DFT results

| crystal | symmetry | case | lab value | functional | result |
|---|---|---|---|---|---|
| TiAl | P-6m2 | +1.6% biaxial strain in the (11-20) plane | - | PBEsol | cell volume per atom 16.6 Å³ per atom |
| β-WB | Cmcm | at 5 GPa | WB (oC8, Cmcm): a = 3.19 Å (on the paper's own axes); WB (orthorhombic high-temperature form, Cmcm) at ambient pressure: density 15.73 g/cm³ | r²SCAN | lattice parameter a 3.151 Å; unit-cell parameter b 8.430 Å; c lattice constant 3.083 Å; crystallographic density D_x 15.79 g cm⁻³; average nearest-neighbor distance 2.084 Å; minimum first-shell coordination distance d_min of B 1.855 Å |
| Fe3LaBa2O9 | #164 | under uniaxial strain of +1% in the [11-20] direction | - | LDA | lattice parameter a 5.428 Å; c lattice constant 6.598 Å; crystallographic density D_x 7.108 g cm⁻³; average nearest-neighbor distance 2.068 Å; minimum first-shell coordination distance d_min of La 2.615 Å; maximum distance from La to its first-shell neighbors 2.740 Å |
| K3NbO8 | I-42m | -1% biaxial strain in the (110) plane | unstrained K3NbO8 (I-42m): a = 6.803 Å (powder X-ray diffraction) | PBEsol | lattice parameter a 6.787 Å; c lattice constant 7.687 Å; crystallographic density D_x 3.172 g cm⁻³; average nearest-neighbor distance 1.827 Å; minimum first-shell coordination distance d_min of O 1.487 Å; maximum distance from O to its first-shell neighbors 1.487 Å |
| Ta2Si4C5 | #166 | - | - | rev-vdW-DF2 | electronic density of states near the Fermi level (within about 0.4 eV) 0.179 states/eV per atom |
| VLuGe4 | #22 | - | - | PBEsol | electronic density of states near the Fermi level (within about 0.2 eV) 0.447 states/eV per atom |
| marcasite-type RuTe2 | #58 | under uniaxial strain of +3.6% in the [100] direction | unstrained RuTe2 (Pnnm): volume 22.66 Å³/atom (diffraction) | PET-MAD-S 1.6 (machine-learned potential) | cell volume per atom 23.5 Å³ per atom |
| WNb2VO8 | Pm | - | - | LDA+U | electronic density of states near the Fermi level (within about 0.4 eV) 0.374 states/eV per atom; degree of spin polarisation around E_F 8.01 %; largest single-site spin moment (m_max) 1.736 μB |
| GeSi2N4 | #6 | -3% [001] uniaxial strain, lateral dimensions fixed | - | HSE06@PBE | theoretical E_g 5.04 eV |
| Zn3SeTe2 | #164 | - | - | PET-OMAD-S (machine-learned potential) | lowest q = 0 optical phonon frequency ν_opt (minus sign if imaginary) -29.64 1/cm |
| ordered Sc0.75Al0.25N | #139 | - | - | PET-MAD-S 1.6 (machine-learned potential) | incompressibility 210 GPa |
| Ti2CaSr2O7 | #107 | under uniaxial strain of +0.75% in the [001] direction | - | rigid-ion Morse (force field) | E_strained − E_unstrained 0.340 meV/atom; axial stress under uniaxial loading (tensile positive) 1.143 GPa |